r²SCAN+SOC predicts that Ba2N2I [C2/c] has a density of states within about 0.2 eV of the Fermi level of 0.452 states/eV per atom.
DFT-HSE06 predicts that GaW2Ti [P4/mmm] has a density of states within about 0.2 eV of the Fermi level of 0.417 states/eV per atom and a mean Fermi velocity of 5.281 10⁵ m/s.
DFT-PBEsol predicts that Hf3BN2 [Immm] (-0.75% (001) biaxial strain) has a density of states within about 0.2 eV of the Fermi level of 0.241 states/eV per atom, an energy relative to the unstrained cell of 2.305 meV/atom and a mean in-plane stress, positive in tension of -4.099 GPa.
r²SCAN+rVV10 gives BaAlIn3 [I4mm] a density of states within about 0.2 eV of the Fermi level of 0.228 states/eV per atom.
DFT-HSE06 gives C15 Co2Nb [Fd-3m] (+1% (001) biaxial strain) a density of states within about 0.2 eV of the Fermi level of 0.905 states/eV per atom, an energy relative to the unstrained cell of 3.119 meV/atom and a mean in-plane stress, positive in tension of 4.106 GPa.
TPSS predicts that V2MoC2 [R-3m] has a density of states within about 0.2 eV of the Fermi level of 0.756 states/eV per atom.
DFT-r2SCAN gives MnScAsO [P4/nmm] (+0.5% (001) biaxial strain) a density of states within about 0.2 eV of the Fermi level of 0.438 states/eV per atom, a spin polarisation near the Fermi level of 11.23 %, a largest spin moment on one atom of 3.676 μB, an energy relative to the unstrained cell of 0.416 meV/atom and a mean in-plane stress, positive in tension of 0.812 GPa.
HSEsol predicts that PdNiPt8 [P4/m] (-1.6% (001) biaxial strain) has a density of states within about 0.2 eV of the Fermi level of 0.532 states/eV per atom, a spin polarisation near the Fermi level of -29.62 % and a largest spin moment on one atom of 1.390 μB.
rVV10 predicts that TaWSe2Te2 [P3m1] (+0.5% biaxial strain in the (0001) plane) has a density of states within about 0.2 eV of the Fermi level of 0.531 states/eV per atom, an energy relative to the unstrained cell of 0.584 meV/atom and a mean in-plane stress, positive in tension of 0.769 GPa.
AM05 gives fct PtFe a density of states within about 0.2 eV of the Fermi level of 0.641 states/eV per atom, a mean Fermi velocity of 5.175 10⁵ m/s, a spin polarisation near the Fermi level of -38.03 % and a largest spin moment on one atom of 2.838 μB. When it is measured, the ordered moment is 2.8 μB (for Fe, by neutron diffraction, on a bulk sample).
DFT-HSE06 gives IrLa2Ca [R3m] a density of states within about 0.2 eV of the Fermi level of 0.824 states/eV per atom, a mean Fermi velocity of 3.586 10⁵ m/s, a shear modulus (Hill average) of 10.93 GPa, a Young's modulus (Hill average) of 28.70 GPa, an elastic constant C11 of 55.53 GPa and an elastic constant C12 of 24.36 GPa.
r²SCAN+D3(BJ)-ATM predicts that Cu3Mg2Sb [R-3m] has a density of states within about 0.2 eV of the Fermi level of 0.253 states/eV per atom.